DFT results

crystal & symmetry & system & method & V/N [Å3/atom] & experimental value \\
\hline
InSbTe$_2$ & R$\bar{3}$m, no. 166 & - & DFT (PBEsol) & 30.8 & - \\
Al$_4$Ge$_2$La$_2$Rh & I4/mmm, no. 139 & - & r2SCAN meta-GGA & 20.9 & - \\
As$_4$Si$_3$ & P$\bar{4}$3m, no. 215 & -4.5% strain applied along the [111] axis & r2SCAN meta-GGA & 21.0 & - \\
orthorhombic FeSi$_2$ & - & +3% equibiaxial strain in (100) & HSE06 hybrid DFT & 12.6 & unstrained FeSi2 (Cmce): volume = 12.54 Å³/atom (diffraction) \\
GeMg$_4$O$_8$Si & F$\bar{4}$3m, no. 216 & +1.5% equibiaxial strain in (001) & r2SCAN meta-GGA & 9.9 & - \\
SrAuIn & Pnma & - & DFT (PBEsol) & 25.5 & - \\
WIr2Ga & P4/mmm & - & vdW-DF-cx & 14.5 & - \\
AgCoNiSb$_4$ & C2/m, no. 12 & +0.5% equibiaxial strain in (010) & r2SCAN meta-GGA & 20.7 & - \\
Ti6CoPd & I4/mmm & - & r²SCAN+rVV10 & 15.4 & - \\
AgAl$_5$Cu$_4$ & P4/mmm, no. 123 & - & DFT (PBEsol) & 13.7 & - \\
Nb6GaSn & Pm-3 & - & N12 & 17.6 & - \\
ZrTi2Se6 & C2/m & +1% biaxial strain in the (001) plane & r²SCAN+D3(BJ) & 24.0 & - \\
Mg5Pd3 & Cmmm & - & r2SCAN meta-GGA & 16.8 & - \\
As$_2$Cu$_3$La & P$\bar{3}$m1, no. 164 & - & PET-MAD-S 1.6 (machine-learned potential) & 17.4 & - \\
Bi2TeO6 & Cmce & - & r2SCAN meta-GGA & 13.4 & - \\
Cd$_5$MgTe$_7$Zn & R3m, no. 160 & -1% strain applied along the [11$\bar{2}$0] axis & PET-OMAD-S (machine-learned potential) & 33.1 & - \\
HgB$_{2}$GeO$_{6}$ & R-3 & - & r2SCAN meta-GGA & 10.1 & - \\
Ga$_2$In$_5$PSb$_6$ & R3m, no. 160 & +1% equibiaxial strain in (0001) & r2SCAN meta-GGA & 32.5 & - \\
Sc2MnZrO6 & R3 & - & DFT (PBEsol) & 11.8 & - \\
CsI$_3$Pb & Cmcm, no. 63 & +0.8% equibiaxial strain in (001) & DFT (PBEsol) & 44.8 & unstrained CsI3Pb (Pnma): volume = 44.51 Å³/atom (295 K, diffraction) \\
C$_2$N$_2$O$_6$S$_2$ & C2/c, no. 15 & at a pressure of 1.5 GPa & rVV10 & 12.0 & - \\
ordered W$_{0.125}$Mo$_{0.875}$ & Fm$\bar{3}$m, no. 225 & - & EAM (force field) & 17.4 & - \\
MoNb$_4$Ta$_2$ & C2/m, no. 12 & at a pressure of 3 GPa & r2SCAN meta-GGA & 17.4 & - \\
O & I4/mmm, no. 139 & - & optB88-vdW & 10.5 & - \\